Simulation summary

* TaNb2C3 (P-6m2, hexagonal): PET-MAD-S 1.6 (machine-learned potential) minimum optical phonon frequency ω_min at the Γ point (imaginary modes negative) 87.61 cm-1
* NbMoGa10 (R-3, rhombohedral), lattice parameters set to NbMoAl10 values: PW91 density of states within about 0.4 eV of the Fermi energy 0.242 states/eV per atom
* Zr2AlN MAX phase: revPBE density of states within about 0.2 eV of the Fermi energy 0.390 states/eV per atom
* B20 ruthenium monosilicide, ε_biax = -0.75% in the (110) plane: RPBE calculated lowest direct bandgap 0.313 eV; vs measured: unstrained RuSi (P213): band gap = 0.26 eV (electrical transport)
* indium antimonide (InSb), ε_biax = +1.5% in the (001) plane: r2SCAN (remark: without LO-TO splitting) highest phonon wavenumber at q = 0 (without LO–TO splitting) 171 cm-1; vs measured: unstrained InSb (zinc blende, F-43m): highest zone-centre phonon = 180 cm⁻¹ (Raman spectroscopy)
* ScGaAl2O6 (Cm, monoclinic): SevenNet-0+D3(BJ) (machine-learned potential) minimum optical phonon frequency ω_min at the Γ point (imaginary modes negative) 20.96 cm-1
* Sr2ZrGeO6 (Pmm2, orthorhombic): PBE+D3(BJ) volumetric mass density 5.638 g/cm³, lattice parameter a 4.040 Å, b 7.848 Å, ⟨d⟩ from the Sr site to its 4 NNs 2.726 Å
* Cs2Rb2Mn2O5 (C2/c, monoclinic): PBE+U lattice parameter a 7.370 Å, b 17.89 Å, lattice parameter c 7.825 Å, cell angle beta (conventional cell) 105.7 °
* Pb2CaMoO6 (Fm-3m, cubic): HSE06@PBE calculated lowest direct bandgap 3.494 eV
* Ti4AlSiC2 (Pm, monoclinic), pressurized to 10 GPa: PBEsol lattice parameter a 4.641 Å, b 2.953 Å, lattice parameter c 7.272 Å, volumetric mass density 4.543 g/cm³, mean NN distance 2.131 Å, shortest C nearest-neighbour distance 2.017 Å
* GeZrO4 (P-4m2): r2SCAN (remark: doubtful: it includes the strain energy of another functional's geometry) formation enthalpy -2.54 eV atom⁻¹
* PtNiSi2 (Pmn21): PBE lattice parameter a 3.505 Å, b 5.410 Å, lattice parameter c 5.857 Å, volumetric mass density 9.268 g/cm³, mean NN distance 2.367 Å, shortest Pt nearest-neighbour distance 2.363 Å